HISS+SOC predicts that an isolated sheet of TlHCl2 (P2_1/m, monoclinic) (2-layer slab) has a calculated direct gap Eg,dir of 4.306 eV. r²SCAN+SOC gives a neutral S-on-Se antisite (site 1 of 5) in Ta2Mo2S3Se5 (P3m1) (48-atom cell, from the pure elements) (remark: doubtful: it includes the strain energy of another functional's geometry) an energy of formation of -0.37 eV. PBEsol predicts that the (010) surface of Ti2GaSi3 (Amm2) (5.3 Å film) has a surface energy γ of 2.32 J m-2. optPBE-vdW gives Pt3B (P6322) a D(E) averaged from about 0.4 eV below to about 0.4 eV above EF of 0.441 states/eV per atom. B1WC gives Nb substituting for In in YInO3 (P63cm) (1 in 6) a calculated maximum bandgap in the neighbourhood of the Fermi energy of 1.983 eV and a calculated occupied-unoccupied gap of 1.407 eV. Experiment gives undoped YInO3 (P63cm) a band gap of 3.8 eV (powder, diffuse reflectance edge). r2SCAN gives antimony on the tin site in Nb5Sn (C2/m, monoclinic) (substitution level 1/4) an energy of substitution of -0.24 eV. PBEsol predicts that Ti2V3Si4 (P2_1/c, monoclinic) (remark: without LO-TO splitting) has a highest-frequency Γ mode without LO–TO splitting of 519 cm-1. r2SCAN predicts that the Y6MnSn2 (10-10) surface (P-62m, hexagonal) (slab thickness = 7.0 Å) has a ⟨dNN⟩ of 3.044 angstrom, a slab thickness d between the centres of the outermost atoms of 5.400 angstrom and a min. internuclear distance of 2.983 angstrom. r2SCAN predicts that the Pd7Al3 (1 1 0) surface (C2/m, monoclinic) (slab thickness = 3.9 Å) (remark: doubtful) has a D(E) averaged from about 0.2 eV below to about 0.2 eV above EF of 0.360 states/eV per atom. r2SCAN gives CsTl2NbTe3Se (Cm) (remark: doubtful) a CBM effective mass of 0.79 m_0. HSE06 gives Mn4Co3Ni (I4/mmm) a calculated band gap of 0.00 eV. PBEsol gives a neutral Pd-on-Al antisite in Zr3Co2PdAl3 (P31m) (27-atom cell, from the pure elements) an energy of formation of 0.49 eV. r2SCAN predicts that Ca3ZnCd3 (Imm2, orthorhombic) has a mean separation ⟨d⟩ between cadmium and its 2 closest neighbors of 2.835 angstrom. r²SCAN+D4+SOC predicts that a sheet of In6Ga2TeSe7 (Cm) (1 layer) (remark: doubtful: it includes the strain energy of another functional's geometry) has an E_form of -0.58 eV atom⁻¹. r²SCAN+SOC gives the (110) surface of AuCu2Zn (Pmmm) (17.4 Å film) (remark: doubtful: it includes the strain energy of another functional's geometry) a surface energy γ of 1.18 J m-2. PET-OMAD-S (machine-learned potential) predicts that Al2GaPN2 (C2) has an energy relative to the composition-weighted average of Al2GaP3 and Al2GaN3 in their Immm forms of 275.5 meV atom⁻¹. HSE06 gives Nb2Mo5W (Immm, orthorhombic) a D(E) averaged from about 0.4 eV below to about 0.4 eV above EF of 0.386 states/eV per atom and an energy relative to the composition-weighted average of NbMo3 and NbW3 in their Immm forms of 6.247 meV atom⁻¹. HSE06 predicts that a neutral iridium-site vacancy (site 1 of 2) in Sc3IrO6 (R-3, rhombohedral) (40-site supercell) has a calculated maximum bandgap in the neighbourhood of the Fermi energy of 2.274 eV, a calculated occupied-unoccupied gap of 1.344 eV, a total magnetic moment per cell of 1 Bohr magnetons and a maximum site-projected spin moment of 0.749 Bohr magnetons. PBEsol predicts that oxygen on the sulfur site (site 4 of 4) in Sc5S7 (C2/m, monoclinic) (substitution level 1/21) has a D(E) averaged from about 0.4 eV below to about 0.4 eV above EF of 0.242 states/eV per atom. r2SCAN predicts that AgCu4 (P4/mmm, tetragonal) has a V/N of 12.6 Å³/atom. LAK predicts that magnesium on the aluminum site in B2 IrAl (Pm-3m, cubic) (substitution level 1/16) (remark: doubtful: it includes the strain energy of another functional's geometry) has an energy of substitution of 0.14 eV. HSE12s gives the RbHS (11-20) surface (R3m, rhombohedral) (slab thickness = 12.9 Å) a calculated band gap of 3.91 eV. r2SCAN predicts that osmium on the ruthenium site in V2Ru (I4/mmm, tetragonal) (substitution level 1/9) has an energy of substitution of -0.14 eV. r²SCAN+SOC predicts that the IrRh3 (1 1 1) surface (Pm-3m, cubic) (slab thickness = 6.6 Å) has a work function φ of 5.13 eV.